AgCuNiSn (Ama2), (100) surface, 8.7 Å film | PBEsol | electron work function: 4.65 eV
orthorhombic CdHg2Se2Te(1 1 0) (Cmc21), 19.8 Å slab | HSE06 | ionization potential: 5.69 eV
Li2ZnSiS2Te2 (C2) | HSE06 | calculated VBM–CBM gap: 2.73 eV
luzonite Cu3AsS4 | r²SCAN+D3(BJ)-ATM | density of states within about 0.4 eV of the Fermi energy: 0.165 states/eV per atom
monoclinic NaLuSeS (P2/m) | HSE06 | V/N: 23.4 Å^3/atom
tetragonal SrCu2SiS4(1 0 0) (I-42m), 6.1 Å slab | SG4 | calculated VBM–CBM gap: 1.55 eV [expt.: bulk SrCu2SiS4 (P3121): band gap = 3.04 eV (powder, 295 K, diffuse reflectance)]
tetragonal CrCu8(0 0 1) (I4/mmm), 7.3 Å slab | HSE06 | electron work function: 4.22 eV
cubic BaBi3(3 1 1) (Pm-3m), 4.6 Å slab | r²SCAN+SOC | density of states within about 0.2 eV of the Fermi energy: 0.484 states/eV per atom
tetragonal MoPd3(1 0 0) (I4/mmm), 5.7 Å slab | PBEsol | surface energy: 2.44 J m⁻²
tetragonal MgCo2B2 (I4/mmm) | r2SCAN | density of states within about 0.4 eV of the Fermi energy: 0.309 states/eV per atom
CoNi2Al2, thin (10-11)-oriented layer, about 9 Å thick, orientation given in the ordered crystal's axes, with silicon in place of the outermost aluminum | HSE06 | density of states within about 0.2 eV of the Fermi energy: 0.244 states/eV per atom | spin polarisation in the vicinity of the Fermi level: 10.86 % | maximum atom-resolved spin moment: 1.621 μ_B
orthorhombic calcium hafnium sulfide(1 0 0) (Pnma), 13.9 Å slab | r2SCAN | surface energy: 0.71 J m⁻²
orthorhombic ordered Ga0.625Al0.375Sb (Cmm2), silicon incorporated on the antimony sublattice (next to 3 Al and 1 Ga), substituted fraction x = 1/16 | r2SCAN | substitution energy: 1.14 eV
tetragonal Ba3Ga2 (P4/mbm), neutral barium vacancy (4-fold site), in the barium-rich limit, using a cell of 30 atoms | r2SCAN | formation energy: 1.11 eV
tetragonal Sc5Ru4In (P4/mmm) | N12 (remark: doubtful: it includes the strain energy of another functional's geometry) | E_f: -0.51 eV per atom
cubic V15Al (Pm-3m), neutral vanadium vacancy (site 3 of 4), in the aluminum-rich limit, using a cell of 32 atoms | PBEsol | formation energy: 2.78 eV